DFT results

r2SCAN0 predicts that rock salt barium sulphide has a low-frequency dielectric constant of 12.1. As measured, BaS (Fm-3m) has a static permittivity of 11.3.
LDA predicts that α-cadmium(II) sulfate in Pmn21, orthorhombic has a formation energy per atom of -1.67 eV atom⁻¹. When it is measured, the formation enthalpy is -933.2 kJ/mol, or -1.612 eV/atom (powder, standard thermochemical table).
optB86b-vdW predicts that half-Heusler titanium cobalt antimonide has a magnetic moment per atom of 0.00 Bohr magnetons per atom.
HSE06+D3 predicts that berthierite (FeSb2S4) in Pnma (remark: D3 may have made this false; in its own antiferromagnetic order) has a magnetic moment per atom of 0.00 Bohr magnetons per atom.
vdW-DF2 gives sodium nitrite in Imm2, orthorhombic a K0 of 30 GPa. When it is measured, the bulk modulus is 21.9 GPa (single crystal, diamond-anvil single-crystal XRD).
r2SCAN gives EuRu4Sb12 in Im-3, cubic a speed of sound for longitudinal waves of 4.54 km s⁻¹, a shear wave velocity of 2.50 km s⁻¹ and a ΘD of 286 K. In the lab, it shows a Debye temperature of 262 K (filled skutterudite, single crystal, calorimetric, with separate Einstein mode).
r2SCAN+D3 gives LaRu4P12 in Im-3 an elastic constant C33 of 326 GPa, an elastic constant C44 of 115 GPa and an elastic constant C66 of 115 GPa.
B3LYP predicts that Co3V in P63/mmc, hexagonal has a spin moment per V atom of 2.33 Bohr magnetons and a spin moment per Co atom of 1.90 Bohr magnetons.